Compound	Space group	System	Functional	Remark	Atomic volume [Å^3/atom]	experiment
cubic perovskite calcium manganate	-	-	optB88-vdW	not the ground state	10.6	-
Al3Co2RhHf3	P-62m, No. 189	-	PBEsol	-	15.5	-
MoV8Ta	C2/m, No. 12	-	r²SCAN	-	14.0	-
CuAg7	R-3m, No. 166	-	PET-OMat-S (machine-learned potential)	-	17.1	-
WTiRb2N4	I-4, No. 82	-	PBEsol	-	18.3	-
GaHgCdCuSe4	I-4, No. 82	-	PET-OMAD-S (machine-learned potential)	-	24.8	-
Ti3Hf3CN2	P31m, No. 157	-	r²SCAN	-	14.3	-
In4AgHf5	P4/mmm, No. 123	-	PET-OMat-S (machine-learned potential)	-	21.2	-
YCaPTe	R3m, No. 160	-	LDA	-	25.6	-
Au8Ag	I4/mmm	-	PBEsol	-	17.1	-
Mn2CaTl2Te4	C2/m, No. 12	-	r²SCAN	-	33.0	-
SrPd2ZnAl	I-4m2	-	HSE06	-	20.3	-
B8 magnesium telluride	-	uniaxially strained by +1% along [11-20]	PBEsol	-	25.9	unstrained MgTe (P63mc): volume = 32.42 Å³/atom (diffraction)
Rh3Hf2	I4/mmm, No. 139	-	r²SCAN	-	16.5	-
kesterite CZTSe	I-4, No. 82	-	HSE06	-	23.4	Cu2ZnSnSe4 (I-42m): volume = 22.93 Å³/atom (diffraction)
VSn2Se4Te2	P3m1, No. 156	-	rev-vdW-DF2	doubtful: it relaxed to a cell whose proportions differ from the given one's by over 8%	25.5	-